DFT results

crystal; space group; system; method; result; experiment
Zr2MnIn2Se6(010) surface; C2/m; 11.3 Å thick layer; PBEsol; electron affinity (EA) 4.7 eV; -
GaInN2; Cc; Al_In center (site 1 of 2), 1 in every 12 substituted; DD-r2SCANH; "calculated maximum bandgap in the neighbourhood of the Fermi energy 2.107 eV; calculated occupied-unoccupied gap 2.107 eV"; In0.5Ga0.5N (alloy, wurtzite, P63mc): band gap 1.75 eV (film, 295 K, optical absorption)
YNi3; C2/m; Lu substituting for Y (16-fold site), 1 in 9; r2SCAN; ΔE_sub -0.3 eV; -
CaNiPd3Ga6; P-6m2; -; HSE06; "electronic density of states near the Fermi level (within about 0.4 eV) 0.289 states/eV per atom; CaPd4Ga6–CaNi4Ga6 mixing energy (P-6m2 endmembers as reference) -16.05 meV/atom"; -